{"formula": "Ir2B3", "sg": "#194", "xc": "HSE03", "elastic modulus C33 [GPa]": 852.1, "elastic modulus C44 [GPa]": 130.6, "VRH Poisson's ratio": 0.329, "v_L (polycrystal) [km s⁻¹]": 5.860, "transverse elastic wave velocity in the polycrystal [km s⁻¹]": 2.957, "elastic-constant Debye temperature T_D [K]": 457.6}
{"formula": "La2Ni3ZnSb4", "sg": "P-4m2", "case": "-0.5% uniaxial strain along [110]", "xc": "r2SCAN meta-GGA", "remark": "doubtful: the average over energy may be far from the value at the Fermi level itself, and can even change the other way", "mean density of states in a window of roughly ±0.2 eV centred on E_F [states/eV per atom]": 0.366}
{"formula": "NiRuMoW", "sg": "#25", "case": "+1.6% uniaxial strain parallel to [010]", "xc": "r2SCAN meta-GGA", "cell parameter a [angstrom]": 2.740, "unit cell dimension b [angstrom]": 4.391, "c-axis lattice parameter [angstrom]": 4.664, "volumetric mass density [g/cc]": 13.01, "average nearest-neighbor distance [angstrom]": 2.654, "minimum first-shell distance around W [angstrom]": 2.682}
{"formula": "PdSe2", "sg": "Pa-3", "case": "at 6 GPa", "xc": "DFT (PBEsol)", "atomic volume [Å^3/atom]": 18.4, "experiment": "PdSe2 (Pbca) at ambient pressure: volume 21.20 Å³/atom (diffraction)"}
{"formula": "Sc4SnSe3", "sg": "Cmmm", "case": "-0.75% biaxial strain in the (010) plane", "xc": "DFT (PBEsol)", "mean density of states in a window of roughly ±0.2 eV centred on E_F [states/eV per atom]": 0.460, "E_strained − E_unstrained [meV atom⁻¹]": 1.599, "mean biaxial stress (tension positive) [GPa]": -1.676}
{"formula": "Al3Co4Si", "sg": "#123", "case": "10 GPa", "xc": "r2SCAN meta-GGA", "atomic volume [Å^3/atom]": 10.6}
{"formula": "delta′-Ti2N", "case": "(110)-plane biaxial strain: +2.25%", "xc": "GFN1-xTB (tight binding)", "E_strained − E_unstrained [meV atom⁻¹]": 10.45, "mean biaxial stress (tension positive) [GPa]": 5.720}
{"formula": "SnHfPb2O6", "sg": "#225", "xc": "rSCAN", "electron effective mass [m_0]": 0.30}
{"formula": "Mg2ZrSnO6", "sg": "R3", "xc": "HLE17", "remark": "doubtful", "directionally averaged hole effective mass (harmonic mean) [m_0]": 3.274}
{"formula": "CuCoTi", "sg": "#107", "case": "under biaxial strain of +2.4% in the (001) plane, other dimensions fixed", "xc": "MACE-MPA-0 (machine-learned potential)", "E_strained − E_unstrained [meV atom⁻¹]": 16.67, "mean biaxial stress (tension positive) [GPa]": 8.114}
{"formula": "LaCr4Se8", "sg": "R-3m", "case": "spins ferromagnetic", "xc": "HSEsol", "largest single-site spin moment (m_max) [μ_B]": 3.176}
{"formula": "TiSi2O6", "sg": "#5", "case": "+1.2% uniaxial strain parallel to [010]", "xc": "rSCAN", "theoretical VBM–CBM gap [eV]": 4.91}
{"formula": "AgGaS2", "sg": "R-3m", "case": "+1.5% shear strain between [11-20] and [1-100]", "xc": "GW (G0W0 from r2SCAN)", "theoretical VBM–CBM gap [eV]": 1.79, "experiment": "unstrained AgGaS2 (I-42d): band gap 2.67 eV"}
{"formula": "BiAs3Se6", "sg": "#11", "case": "under biaxial strain of +1.5% in the (001) plane, other dimensions fixed", "xc": "r2SCAN meta-GGA", "directionally averaged hole effective mass (harmonic mean) [m_0]": 0.696, "E_strained − E_unstrained [meV atom⁻¹]": 2.862, "mean biaxial stress (tension positive) [GPa]": 1.153}
{"formula": "Pb5MgSe2Te4", "sg": "#156", "xc": "HSEsol", "theoretical minimum vertical band gap [eV]": 1.245}
{"formula": "NbTe", "sg": "#194", "case": "(11-20)-plane biaxial strain: +2%", "xc": "DFT (PBEsol)", "atomic volume [Å^3/atom]": 23.0}